Computed values

| formula | symmetry | system | theory | remark | result | experimental value |
|---|---|---|---|---|---|---|
| InTe | P-6m2 | - | HSE06@PBE | - | calculated band gap Eg 0.7 eV | InTe (I4/mcm): band gap 0.22 eV (polycrystal, optical absorption) |
| Ta2W3Nb | Cmm2 | - | MACE-MPA-0 (machine-learned potential) | - | formation enthalpy 0.0 eV per atom | - |
| Li2PtGa | F-43m | - | DFT-PBE | - | average DOS within approximately ±0.2 eV of the Fermi level 0.338 states/eV per atom; average electron speed at the Fermi level 8.639 10⁵ m/s | - |
| CdZnW2O8 | P2 | - | DFT-PBE | - | volume per atom 12 Å³/atom | - |
| cobalt monogermanide (CoGe) | P6_3/mmc | - | DFT (LDA) | - | volume per atom 13 Å³/atom | - |
| CaGdCuO4 | I4mm | - | MACE-MPA-0 (machine-learned potential) | - | elastic constant C44 72.15 GPa | - |
| Li3Cd | Fm-3m | - | revPBE+D3(BJ) | - | elastic constant C44 24.29 GPa; ν_VRH 0.326 | - |
| InSbTe3 | R3m | fixed BiSbTe3 cell | PBE+D3(BJ) | - | mean distance to the closest neighbouring atom 3.005 Å; mean bond length between the In site and its 6 nearest neighbours 3.038 Å | - |
| CdHgSeTe | P3m1 | - | DFT-PBE | - | volume per atom 33 Å³/atom | - |
| silica (SiO2) | P2_13 | ε_[110] = -1.2%, uniaxial | DFT-PBEsol | - | calculated density 2.195 g cm⁻³; mean distance to the closest neighbouring atom 1.615 Å; shortest center-to-vertex distance in the O coordination polyhedron 1.607 Å; longest O bond length in the first coordination shell 1.621 Å; average transverse strain -0.193 % | unstrained SiO2 (phase not stated): density 2.65 g/cm³ (crystalline) |
| TaNb3C2N2 | Cm | ε_[010] = +1%, uniaxial | PET-OMat-S (machine-learned potential) | - | volume per atom 13 Å³/atom | - |
| platinum dialuminide (PtAl2) | I4/mmm | -1% (001) biaxial strain | DFT (r2SCAN) | - | calculated band gap Eg 0.0 eV | unstrained PtAl2 (Fm-3m): band gap 0 eV (a metal, no gap) |
| SnPtSSe3 | Pm | - | DFT (LDA) | - | volume per atom 21 Å³/atom | - |
| LiCl | Pm-3m | - | SevenNet-l3i5 (machine-learned potential) | - | E − E_rocksalt 257.6 meV/atom | - |
| FeMo2 | P-3m1 | P-3m1 order with 50% unlike pairs | DFT-PBEsol | - | magnetization M 0.8 Bohr magnetons per atom | - |
| MoO2 | P42/mnm | on the lattice of PbO2 | hybrid DFT (HSE06) | - | maximum local spin moment 2.017 Bohr magnetons | - |
| GeSi9 | R3m | - | GFN1-xTB (tight binding) | - | harmonic average of the effective mass of holes over crystal directions 0.289 m0 | - |
| Cd2STe | P4/mmm | - | DFT-PBE | - | calculated density 6.445 g cm⁻³; mean distance to the closest neighbouring atom 2.913 Å; length of lattice vector a 4.120 Å; lattice parameter c 5.837 Å; mean bond length between the Cd site and its 6 nearest neighbours 2.915 Å | - |
| K3NaHg8 | P3m1 | - | PET-OMat-S (machine-learned potential) | - | elastic constant C44 5.26 GPa | - |
| PtPdSi | F-43m | ε_[001] = -1.5%, uniaxial | PET-MAD-S 1.6 (machine-learned potential) | - | volume per atom 15 Å³/atom | - |
| K3Mn2FeO6 | P-1 | - | PBE+U | - | maximum local spin moment 4.210 Bohr magnetons | - |
| MgCo6Ga6 | P6/mmm | - | MACE-MPA-0 (machine-learned potential) | - | volume per atom 13 Å³/atom | - |
| Ru6AgNi | P-6m2 | - | revTPSS | doubtful: it includes the strain energy of another functional's geometry | formation enthalpy 0.4 eV per atom | - |
| Cr2OSI2 | Pmm2 | - | HSEsol | - | magnetization M 1.0 Bohr magnetons per atom | - |